[GGA-PBEsol] RaAgSF in P4/nmm, +3% uniaxial strain along [001], other dimensions held: CBM effective mass = 0.25 m0
[GGA-PBEsol] SnWO5 in C2, +3% [010] uniaxial strain, lateral dimensions fixed: calculated band-gap energy = 2.39 eV
[r2SCAN+rVV10] LuPd4 in I4/m: average DOS within approximately ±0.2 eV of the Fermi level = 0.400 states/eV per atom
[PBEsol+SOC] FeIr8 in I4/mmm: magnetic moment per atom = 0.18 μB/atom
[PBEsol+D3(BJ)] HgZn5Te6 in P3m1: calculated band-gap energy = 0.41 eV
[DFT-LDA] monoclinic barium bismuthate in C2/m, uniaxial strain ε = +3% along [001]: V/N = 16.1 Å³/atom; vs measured: unstrained BaBiO3 (C2/m): volume = 16.51 Å³/atom (diffraction)
[MACE-MPA-0 (machine-learned potential)] Cd6MnTe7 in R3m: elastic stiffness coefficient c44 = 10.19 GPa, νH = 0.345, polycrystalline longitudinal elastic wave velocity vl = 3.118 km s⁻¹, transverse sound velocity vt of the polycrystalline aggregate = 1.518 km s⁻¹, Debye characteristic temperature from elastic data = 153.4 K
[HSE] half-Heusler TiNiPb: calculated band-gap energy = 0.46 eV